| Crystal | Symmetry | Case | Theory | Remark | Result | experiment |
|---|---|---|---|---|---|---|
| Li2MnO2 | P-3m1, No. 164 | - | HSE06 | - | calculated band gap Eg 4.34 eV | - |
| MoRe2S4 | P-1, No. 2 | - | r2SCAN | - | ΔHf -0.75 eV per atom | - |
| MoO(PO4) | P4/n, No. 85 | - | r2SCAN+rVV10 | - | bulk modulus K 67 GPa | - |
| HgTa3Te6 | P-3m1, No. 164 | - | r2SCAN+rVV10 | - | average volume per atom 27.8 A^3/atom | - |
| BaEr2CoO5 | Immm, No. 71 | - | PBE | 4f levels left out | calculated band gap Eg 0.00 eV | - |
| Gd3V2B10 | P6/mmm, No. 191 | - | PBE | - | maximum local moment m_max 6.90 μ_B; saturation magnetisation μ_0M_s 0.00 T; magnitude of the spin polarisation P at the Fermi energy 0.0 %; energetic preference for ferromagnetism over the lowest-lying alternative ordering -3 meV per magnetic atom | - |
| LiCaAlF6 (LiCAF) | P312, No. 149 | - | HSE06 | - | average volume per atom 11.3 A^3/atom | LiCaAlF6 (P-31c): volume = 11.63 Å³/atom (diffraction) |
| La3Ac3Sb2Se6 | R3, No. 146 | - | r2SCAN+rVV10 | - | net magnetization 0.00 μB per atom | - |
| SnBr2F2 | I4/mmm | - | HSE06 | - | calculated band gap Eg 2.79 eV | - |
| Mg3Al2O6 | C2/m, No. 12 | - | r2SCAN+U | - | net magnetization 0.00 μB per atom | - |
| ThMn | P2_1/m, No. 11 | - | r2SCAN | - | volumetric mass density 9.71 g cm⁻³; energy above the convex hull of competing phases 101 meV atom⁻¹; cohesive energy of the solid 4.50 eV per atom; electronic DOS g(EF) 0.97 per eV per atom | - |
| ReCoOs | Ama2, No. 40 | - | r2SCAN | - | calculated band gap Eg 0.00 eV | - |
| MnPt2Cu | P4/mmm, No. 123 | - | r2SCAN | - | maximum local moment m_max 4.03 μ_B; saturation magnetisation μ_0M_s 0.00 T; magnitude of the spin polarisation P at the Fermi energy 0.0 %; energetic preference for ferromagnetism over the lowest-lying alternative ordering -32 meV per magnetic atom | - |
| SrEuHf2O6 | Cmmm, No. 65 | - | r2SCAN | - | volumetric mass density 8.41 g cm⁻³; energy above the convex hull of competing phases 22 meV atom⁻¹; cohesive energy of the solid 6.99 eV per atom | - |
| MgCN2 (magnesium cyanamide) | I-42d, No. 122 | - | PBE | - | ΔHf -0.06 eV per atom | MgCN2 (R-3m): formation enthalpy = -60.3 kcal/mol, or -0.654 eV/atom (298 K) |
| Na3Ru4O12 | R-3m, No. 166 | - | r2SCAN | - | maximum local moment m_max 1.34 μ_B; saturation magnetisation μ_0M_s 0.23 T; magnitude of the spin polarisation P at the Fermi energy 56 %; energetic preference for ferromagnetism over the lowest-lying alternative ordering -90 meV per magnetic atom | - |
| Y2IrHg | Fm-3m | - | PBE | - | ΔHf -0.62 eV per atom | - |
| Li6OF4 | C2/m | - | r2SCAN | - | volumetric mass density 2.36 g cm⁻³; cohesive energy of the solid 4.18 eV per atom | - |
| Y3GaC | Pm-3m | (100) surface | r2SCAN | - | surface energy per unit area 1.19 J/m2 | - |
| CsIO3 (cesium iodate) | R3m, No. 160 | - | r2SCAN+rVV10 | - | ΔHf -1.09 eV per atom | CsIO3 (cubic, Pm-3m): formation enthalpy = -547 kJ/mol, or -1.13 eV/atom |
| ZnBe2N2 | P-3m1, No. 164 | - | PBEsol | - | net magnetization 0.00 μB per atom | - |
| ordered Ba0.5Ca0.5Fe2O4 | P-31m, No. 162 | - | r2SCAN+U | - | net magnetization 0.00 μB per atom | - |
| AuSbTe | C2/c | - | r2SCAN | - | average volume per atom 28.4 A^3/atom | - |
| TaCoB2 | Pnma | - | r2SCAN | - | modulus of elasticity in shear 194 GPa; Young's modulus E 482 GPa | - |